DFT results

We ran DFT-PBEsol on AgGaSeS (space group #24) and found that its mean atomic volume is 22.5 A^3/atom.

When Pt3PdGeSi3 (space group #6) is calculated with DFT-r2SCAN, the mean atomic volume is 15.4 A^3/atom.

When TaVO5 (space group #65) is calculated with DFT-PBE, the mean atomic volume is 17.6 A^3/atom. Experimentally, TaVO5 (Pnma) has a volume of 16.19 Å³/atom (diffraction).

We ran DFT-PBE on Al3As2Sb (space group #156) (biaxially strained by -1.5% in the (11-20) plane) and found that its mean atomic volume is 25.2 A^3/atom.

When ordered Hf0.5Ti0.5B (space group #11) (biaxially strained by -0.5% in the (001) plane) is calculated with DFT (LDA), the mean atomic volume is 11.3 A^3/atom.

We ran DFT (LDA) on Pb2InVO6 (space group #123) and found that its mean atomic volume is 12.4 A^3/atom.

We ran PET-OMat-S (machine-learned potential) on CrMoN2 (space group #164) (biaxially strained by +1.2% in the (0001) plane) and found that its mean atomic volume is 9.4 A^3/atom.

When Ag2Cu3InSn2 (space group #6) (biaxially strained by +2% in the (100) plane) is calculated with DFT-r2SCAN, the mean atomic volume is 18.4 A^3/atom.

We ran EAM (force field) on MgAl (space group #166) and found that its mean atomic volume is 19.2 A^3/atom.

We ran DFT-PBEsol on PtCoGeSi (space group #6) (7.5 GPa) and found that its mean atomic volume is 13.2 A^3/atom.

We ran PBE+D4 on 4H-SiC and found that its mean atomic volume is 10.3 A^3/atom. Experiment gives SiC (R3m) a volume of 10.33 Å³/atom (diffraction).

We ran DFT-PBEsol on SnBiSbTe4 (space group #119) and found that its mean atomic volume is 33.4 A^3/atom.

We ran PBE+D3(BJ) on InGaTe2 (space group P63mc) and found that its mean atomic volume is 32.3 A^3/atom.

We ran r²SCAN+D3(BJ) on cubic ZnS and found that its mean atomic volume is 19.3 A^3/atom. In the lab, ZnS (F-43m) shows a volume of 19.84 Å³/atom (diffraction).

We ran DFT-r2SCAN on PtNiCu2Al4 (space group #47) (biaxially strained by +1% in the (001) plane) and found that its mean atomic volume is 13.1 A^3/atom.

We ran PBE+D3(BJ) on ordered Ga0.75Al0.25Te0.125Se0.875 (space group #156) (biaxially strained by -0.5% in the (10-10) plane) and found that its mean atomic volume is 25.0 A^3/atom.

When ZrMoSiGe (space group Pmmm) (at 12 GPa) is calculated with rev-vdW-DF2, the mean atomic volume is 15.6 A^3/atom.

When CsLi6BiO6 (space group #166) is calculated with DFT-PBE, the mean atomic volume is 11.6 A^3/atom.

When Ge2ZrHfO6 (space group P4/mmm) is calculated with MACE-MPA-0 (machine-learned potential), the mean atomic volume is 14.1 A^3/atom.

We ran SevenNet-l3i5 (machine-learned potential) on Ba2Bi2O5 (space group P21/c) and found that its mean atomic volume is 20.0 A^3/atom.

When diamond-cubic Ge (space group Fd-3m) is calculated with DFT-r2SCAN, the mean atomic volume is 22.9 A^3/atom. In the lab, it shows a volume of 22.64 Å³/atom (298 K, diffraction).

When Cu2O (space group Pn-3m) (+3% uniaxial strain along [111]) is calculated with DFT-PBEsol, the mean atomic volume is 12.8 A^3/atom. Experiment gives unstrained Cu2O (Pn-3m) a volume of 12.97 Å³/atom (diffraction).

When MnFePtNi5 (space group #123) (biaxially strained by -1% in the (100) plane) is calculated with DFT-PBEsol, the mean atomic volume is 11.4 A^3/atom.

We ran PBE+D3(BJ) on Nb2WMoS8 (space group Cm) and found that its mean atomic volume is 18.0 A^3/atom.